{"compound": "LiZnPS4", "space_group": "I-4", "experiment": "optical gap 3.38 eV (at an unstated temperature)", "method": "r²SCAN0", "calculated band gap Eg [eV]": 4.81}
{"compound": "TaW5 intermetallic", "space_group": "Cmmm", "system": "-1.2% uniaxial strain along [001]", "method": "hybrid DFT (HSE06)", "remark": "without LO-TO splitting", "ω_max(Γ) [cm^-1]": 231}
{"compound": "Cd4S2TeSe", "space_group": "I-4m2", "method": "MACE-MPA-0 (machine-learned potential)", "ω_max(Γ) of the simulation cell [cm^-1]": 232.8}
{"compound": "ZrVMo", "space_group": "Imma", "method": "DFT (LDA)", "density of states within about 0.2 eV of the Fermi energy [states/eV per atom]": 1.128}